Simulation summary

[DFT-r2SCAN] Pt3TeS2Se3, P substituting for Se (site 3 of 3) in a sheet, 1 in 9: a = 3.694 Å, unit-cell parameter b = 19.21 Å, z_max − z_min of the atomic positions = 2.849 Å, average distance from the impurity site to the 3 nearest atoms = 2.348 Å, ΔA_atom/A_atom = 0.243 %
[DFT-r2SCAN] huntite-type YAl3B4O12: a = 9.286 Å, c-axis lattice parameter = 7.224 Å; vs observed: a = 9.285, c = 7.23 Å (huntite-type trigonal, 300 K, hexagonal setting, powder X-ray diffraction)